Computed values

Al2SeS (space group P21/m)
functional: r2SCAN+D3(BJ)
calculated band gap: 1.8 eV

tetragonal GeNiPd (space group P4/nmm)
functional: r2SCAN meta-GGA
calculated band gap: 0.0 eV

GaAlIn2Se2Te2, atomically thin sheet
functional: DFT (PBE)
calculated band gap: 1.3 eV

tetragonal BaClF (space group P4/nmm), -1% biaxial strain in the (100) plane
functional: HSE06@PBE
calculated band gap: 6.8 eV

Pt6GeSi2 (space group P-6), -1.5% biaxial strain in the (0001) plane
functional: DFT (PBEsol)
calculated band gap: 0.0 eV

antifluorite Li$_{2}$S, +2% biaxial strain in the (001) plane
functional: GW (G0W0@PBE)
calculated band gap: 4.9 eV

triclinic BrMoTe$_{4}$ (space group P-1), at 1 GPa
functional: PBE0@PBE
calculated band gap: 1.8 eV

kalsilite (AlKO$_{4}$Si) (space group P6$_{3}$)
functional: HSE06@PBE
calculated band gap: 6.2 eV

rhombohedral O$_{3}$SrTi (space group R3m), on the lattice of BaTiO3
functional: GW (G0W0@LDA)
calculated band gap: 4.1 eV
experiment: unstrained O3SrTi (cubic perovskite, Pm-3m): band gap 3.2 eV

orthorhombic Au$_{2}$PSbSn (space group Amm2)
functional: DFT (PBE)
calculated band gap: 0.0 eV

BaZrO3 (space group P4mm), on the lattice of PbZrO3
functional: HSE06@PBE
calculated band gap: 5.0 eV
experiment: unstrained BaZrO3 (perovskite, Pm-3m): band gap 5.0 eV (powder, optical spectroscopy)

orthorhombic BiNaS$_{2}$ (space group Fdd2)
functional: DFT (PBE)
calculated band gap: 0.9 eV
experiment: BiNaS2 (alloy, Fm-3m): band gap 1.4 eV (nanostructure, optical absorption)

orthorhombic B$_{2}$F$_{8}$LiNa (space group Amm2)
functional: DFT (PBEsol)
calculated band gap: 8.1 eV

orthorhombic HNaS (space group Pbcm)
functional: PBE0@PBE
calculated band gap: 4.9 eV

trigonal InLuN$_{2}$ (space group P3m1)
functional: GW (G0W0@PBE)
remark: doubtful
calculated band gap: 0.6 eV

tetragonal GaZn (space group P4/mmm), on the lattice of AgZn
functional: DFT-LDA
calculated band gap: 0.0 eV